Calculated properties

At the MACE-MPA-0 (machine-learned potential) level, Fe1 Ni1 Pt1 (P3m1, No. 156) (+1.6% biaxial strain parallel to (11-20)) shows an energy relative to the unstrained cell of 6.958 meV/atom and a mean in-plane stress, positive in tension of 5.211 GPa. According to DFT-r2SCAN, hexagonal close-packed Ru has a volume of 14 Å³/atom. Measurements on it find a volume of 13.57 Å³/atom (diffraction).